PET-OMAD-S (machine-learned potential) gives Br6GaRbZn (No. 149) an elastic tensor component C44 of 5.95 GPa, a Poisson's ratio (Hill) of 0.321, a polycrystalline longitudinal sound velocity of 2.540 km/s, a vt (polycrystal) of 1.305 km/s and a Debye temperature from elastic wave velocities of 136.2 K.

PET-MAD-S 1.6 (machine-learned potential) gives Al3AuGe2Y3 (No. 189) an elastic tensor component C44 of 61.62 GPa, a Poisson's ratio (Hill) of 0.270, a polycrystalline longitudinal sound velocity of 4.806 km/s, a vt (polycrystal) of 2.698 km/s and a Debye temperature from elastic wave velocities of 328.0 K.

SevenNet-l3i5 (machine-learned potential) predicts that AuHfNbTi (No. 99) (remark: doubtful: it relaxed to a cell whose proportions differ from the given one's by over 8%) has an elastic tensor component C44 of 42.09 GPa, a Poisson's ratio (Hill) of 0.418, a polycrystalline longitudinal sound velocity of 3.888 km/s, a vt (polycrystal) of 1.456 km/s and a Debye temperature from elastic wave velocities of 184.8 K.

GGA-PBEsol gives BaO3Pd (No. 186) an elastic tensor component C44 of 11.89 GPa, a highest Gamma-point phonon wavenumber of the calculated cell of 601.5 cm⁻¹, a Poisson's ratio (Hill) of 0.323, a polycrystalline longitudinal sound velocity of 4.057 km/s, a vt (polycrystal) of 2.075 km/s and a Debye temperature from elastic wave velocities of 281.9 K.

HISS gives PdRuZn2 (No. 225) an elastic tensor component C44 of 111.2 GPa, a Poisson's ratio (Hill) of 0.297, a polycrystalline longitudinal sound velocity of 5.339 km/s, a vt (polycrystal) of 2.871 km/s and a Debye temperature from elastic wave velocities of 400.3 K.

PET-MAD-S 1.6 (machine-learned potential) predicts that V2W (P-3m1) has an elastic tensor component C44 of 70.12 GPa, a Poisson's ratio (Hill) of 0.349, a polycrystalline longitudinal sound velocity of 4.832 km/s, a vt (polycrystal) of 2.328 km/s and a Debye temperature from elastic wave velocities of 320.2 K.

PET-OMAD-S (machine-learned potential) predicts that Ba2CuIO2 (No. 166) has an elastic tensor component C44 of 10.73 GPa, a Poisson's ratio (Hill) of 0.355, a polycrystalline longitudinal sound velocity of 3.382 km/s, a vt (polycrystal) of 1.605 km/s and a Debye temperature from elastic wave velocities of 179.1 K.

MACE-MPA-0 (machine-learned potential) gives silver indium ditelluride (No. 160) an elastic tensor component C44 of 4.63 GPa, a Poisson's ratio (Hill) of 0.402, a polycrystalline longitudinal sound velocity of 2.791 km/s, a vt (polycrystal) of 1.130 km/s and a Debye temperature from elastic wave velocities of 116.2 K. Experimentally, AgInTe2 (I-42d) has a Debye temperature of 155.9 K (extrapolated to 0 K). Experimentally, AgInTe2 (diamond-like, I-42d) has a longitudinal speed of sound of 3.159 km/s (ceramic, ultrasonic resonance interference) and a transverse speed of sound of 1.516 km/s (ceramic, ultrasonic resonance interference).

PET-MAD-S 1.6+D3(BJ) (machine-learned potential) gives InAl3S4 (P63mc) an elastic tensor component C44 of 9.48 GPa and a Poisson's ratio (Hill) of 0.266.

PET-OMat-S+D3(BJ) (machine-learned potential) predicts that NbO5V (No. 129) has an elastic tensor component C44 of 24.94 GPa and a Poisson's ratio (Hill) of 0.260.

PET-MAD-S 1.6 (machine-learned potential) gives AlBaZn2 (No. 166) an elastic tensor component C44 of 18.37 GPa, a Poisson's ratio (Hill) of 0.270, a polycrystalline longitudinal sound velocity of 3.945 km/s, a vt (polycrystal) of 2.214 km/s and a Debye temperature from elastic wave velocities of 250.1 K.

PET-MAD-S 1.6 (machine-learned potential) predicts that AgGe2PdSr (No. 119) has an elastic tensor component C44 of 40.32 GPa, a Poisson's ratio (Hill) of 0.318, a polycrystalline longitudinal sound velocity of 4.051 km/s, a vt (polycrystal) of 2.091 km/s and a Debye temperature from elastic wave velocities of 255.0 K.

PET-MAD-S 1.6 (machine-learned potential) gives ordered Mg0.8Zn0.2O (No. 87) an elastic tensor component C44 of 142.9 GPa, a Poisson's ratio (Hill) of 0.201, a polycrystalline longitudinal sound velocity of 8.677 km/s, a vt (polycrystal) of 5.308 km/s and a Debye temperature from elastic wave velocities of 828.3 K.

HISS gives Gd3OSc (No. 221) (remark: not the ground state) an elastic tensor component C44 of 60.09 GPa, a maximum atom-resolved spin moment of 7.262 Bohr magnetons, a Poisson's ratio (Hill) of 0.243, a polycrystalline longitudinal sound velocity of 4.264 km/s, a vt (polycrystal) of 2.485 km/s and a Debye temperature from elastic wave velocities of 281.7 K.

GFN1-xTB (tight binding) predicts that ordered Sn0.6Ge0.2Si0.2 (No. 160) has an elastic tensor component C44 of 19.66 GPa, a Poisson's ratio (Hill) of 0.368, an empirically estimated Vickers hardness of 2.798 GPa, a polycrystalline longitudinal sound velocity of 4.117 km/s, a vt (polycrystal) of 1.884 km/s and a Debye temperature from elastic wave velocities of 205.6 K.

GGA-PBEsol predicts that BeGeSb2 (No. 122) has an elastic tensor component C44 of 45.14 GPa, a Poisson's ratio (Hill) of 0.235, a polycrystalline longitudinal sound velocity of 4.448 km/s, a vt (polycrystal) of 2.619 km/s and a Debye temperature from elastic wave velocities of 295.8 K.

PET-OMAD-S+D3(BJ) (machine-learned potential) predicts that Ag2AlGaO4 (No. 187) has an elastic tensor component C44 of 13.43 GPa and a Poisson's ratio (Hill) of 0.356.

PET-OMAD-S (machine-learned potential) gives CdHgMgTe3 (No. 115) an elastic tensor component C44 of 14.99 GPa, a Poisson's ratio (Hill) of 0.375, a polycrystalline longitudinal sound velocity of 2.962 km/s, a vt (polycrystal) of 1.324 km/s and a Debye temperature from elastic wave velocities of 137.2 K.

PET-OMat-S (machine-learned potential) gives TiIrCu2 (P4/mmm) an elastic tensor component C44 of 86.10 GPa, a Poisson's ratio (Hill) of 0.337, a polycrystalline longitudinal sound velocity of 4.864 km/s, a vt (polycrystal) of 2.412 km/s and a Debye temperature from elastic wave velocities of 338.9 K.

MACE-MPA-0 (machine-learned potential) gives As2Ca2CsRb (No. 99) an elastic tensor component C44 of 6.84 GPa, a Poisson's ratio (Hill) of 0.293, a polycrystalline longitudinal sound velocity of 3.228 km/s, a vt (polycrystal) of 1.746 km/s and a Debye temperature from elastic wave velocities of 176.2 K.

SevenNet-0 (machine-learned potential) gives Al4BP5 (R3m) an elastic tensor component C44 of 32.12 GPa, a Poisson's ratio (Hill) of 0.323, an empirically estimated Vickers hardness of 5.382 GPa, a polycrystalline longitudinal sound velocity of 7.530 km/s, a vt (polycrystal) of 3.854 km/s and a Debye temperature from elastic wave velocities of 482.2 K.

PET-OMat-S (machine-learned potential) gives Li2NaSb (No. 160) an elastic tensor component C44 of 5.76 GPa, a Poisson's ratio (Hill) of 0.201, a polycrystalline longitudinal sound velocity of 3.680 km/s, a vt (polycrystal) of 2.251 km/s and a Debye temperature from elastic wave velocities of 251.6 K.

PET-OMat-S (machine-learned potential) predicts that Cu4YZn2 (No. 139) has an elastic tensor component C44 of 26.14 GPa, a Poisson's ratio (Hill) of 0.341, a polycrystalline longitudinal sound velocity of 4.442 km/s, a vt (polycrystal) of 2.180 km/s and a Debye temperature from elastic wave velocities of 296.6 K.

PET-OMat-S (machine-learned potential) gives AgAlCd2O4 (No. 121) an elastic tensor component C44 of 31.60 GPa, a Poisson's ratio (Hill) of 0.393, a polycrystalline longitudinal sound velocity of 4.704 km/s, a vt (polycrystal) of 1.977 km/s and a Debye temperature from elastic wave velocities of 270.2 K.

GGA-PBEsol gives ScPdAs (F-43m) an elastic tensor component C44 of 60.37 GPa, a Poisson's ratio (Hill) of 0.338, a polycrystalline longitudinal sound velocity of 5.142 km/s, a vt (polycrystal) of 2.542 km/s and a Debye temperature from elastic wave velocities of 321.1 K.

PET-MAD-S 1.6 (machine-learned potential) gives CdPb3S4 (No. 166) an elastic tensor component C44 of 32.02 GPa, a Poisson's ratio (Hill) of 0.333, a polycrystalline longitudinal sound velocity of 3.567 km/s, a vt (polycrystal) of 1.784 km/s and a Debye temperature from elastic wave velocities of 203.8 K.

PET-MAD-S 1.6 (machine-learned potential) gives Ba2Ag8ZnHg (P-6m2) an elastic tensor component C44 of 21.92 GPa, a Poisson's ratio (Hill) of 0.343, a polycrystalline longitudinal sound velocity of 3.104 km/s, a vt (polycrystal) of 1.517 km/s and a Debye temperature from elastic wave velocities of 178.6 K.

PET-OMat-S (machine-learned potential) predicts that Au2TaZr5 (No. 115) has an elastic tensor component C44 of 41.37 GPa, a Poisson's ratio (Hill) of 0.299, a polycrystalline longitudinal sound velocity of 4.381 km/s, a vt (polycrystal) of 2.344 km/s and a Debye temperature from elastic wave velocities of 284.5 K.

PET-OMat-S+D3(BJ) (machine-learned potential) predicts that Al3As2Sb (No. 119) has an elastic tensor component C44 of 45.27 GPa, a Poisson's ratio (Hill) of 0.278, an empirically estimated Vickers hardness of 5.230 GPa, a polycrystalline longitudinal sound velocity of 5.351 km/s, a vt (polycrystal) of 2.967 km/s and a Debye temperature from elastic wave velocities of 337.4 K.

PET-MAD-S 1.6 (machine-learned potential) gives CuGaZn (No. 129) an elastic tensor component C44 of 11.36 GPa, a Poisson's ratio (Hill) of 0.429, a polycrystalline longitudinal sound velocity of 3.785 km/s, a vt (polycrystal) of 1.334 km/s and a Debye temperature from elastic wave velocities of 180.0 K.

LDA predicts that SnHgSe2 (P63mc) has an elastic tensor component C44 of 7.58 GPa and a Poisson's ratio (Hill) of 0.381.

PET-MAD-S 1.6 (machine-learned potential) gives Cu2I4Zn (No. 121) an elastic tensor component C44 of 18.50 GPa, a Poisson's ratio (Hill) of 0.281, a polycrystalline longitudinal sound velocity of 2.760 km/s, a vt (polycrystal) of 1.523 km/s and a Debye temperature from elastic wave velocities of 160.9 K.